{"formula": "CuSn4", "sg": "Ccce", "case": "+3% biaxial strain in the (010) plane", "xc": "MACE-MPA-0 (machine-learned potential)", "volume [Å³/atom]": 25.3}
{"formula": "Ge5Se2Te3", "sg": "R-3m", "xc": "TPSS", "volume [Å³/atom]": 25.1}
{"formula": "NbW3S8", "sg": "P-6m2", "xc": "GFN1-xTB (tight binding)", "elastic constant C33 [GPa]": 85.92, "elastic constant C44 [GPa]": 6.46}
{"formula": "Mo2S3Se", "sg": "P-6m2", "case": "P-6m2 order with 15% unlike pairs", "xc": "PBE+D3(BJ)", "volume [Å³/atom]": 17.8}
{"formula": "ZrCl4", "sg": "P2/c", "case": "at 4 GPa", "experimental value": "ZrCl4 (P2/c) at ambient pressure: volume = 27.82 Å³/atom (diffraction)", "xc": "LDA", "volume [Å³/atom]": 21.7}
{"formula": "NaNbO3", "sg": "Pm-3m", "experimental value": "NaNbO3 (Pbcm): smallest direct gap = 4.45 eV (295 K, spectroscopic ellipsometry)", "xc": "HSE06", "calculated smallest direct gap [eV]": 3.530}
{"formula": "ScIn2P2Sb", "sg": "P-6m2", "xc": "PBE+D3(BJ)", "density [g/cm³]": 4.391, "mean distance to the nearest neighbour [Å]": 2.671, "lattice constant a [Å]": 4.611, "lattice constant c [Å]": 9.410, "mean distance from the Sb site to its 5 nearest neighbours [Å]": 2.809}
{"formula": "Ga7P4As3", "sg": "R3", "case": "+1% biaxial strain in the (0001) plane", "xc": "PET-MAD-S 1.6 (machine-learned potential)", "volume [Å³/atom]": 21.6}
{"formula": "K5NaTe3", "sg": "P-62m", "xc": "PBEsol", "hole mass (harmonic mean over directions) [m_e]": 1.211}
{"formula": "GeIn2Te4", "case": "2D sheet, both in-plane lattice constants changed by +0.75%", "xc": "LDA", "density of states within about 0.2 eV of the Fermi level [states/eV per atom]": 0.244}
{"formula": "Ti2CuAl", "sg": "P4/mmm", "xc": "PET-OMat-S (machine-learned potential)", "formation energy [eV/atom]": -0.24}
{"formula": "InGa2N3", "sg": "Cm", "case": "biaxially strained by -1% in the (100) plane", "xc": "PBE", "volume [Å³/atom]": 13.0}
{"formula": "HfCl4", "sg": "P2/c", "xc": "rev-vdW-DF2", "calculated band gap [eV]": 3.93}
{"formula": "GeTe", "sg": "F-43m", "xc": "PBEsol", "energy relative to the R3m structure [meV/atom]": 342.0}
{"formula": "CrTiCN", "sg": "R3m", "case": "biaxially strained by +2% in the (0001) plane", "xc": "revPBE", "remark": "not the ground state", "density of states within about 0.2 eV of the Fermi level [states/eV per atom]": 0.574, "mean Fermi velocity [10⁵ m/s]": 3.014, "spin polarisation near the Fermi level [%]": 43.27, "largest spin moment on one atom [μB]": 1.958}
{"formula": "WTeO6", "sg": "R-3", "xc": "PBE", "volume [Å³/atom]": 12.8}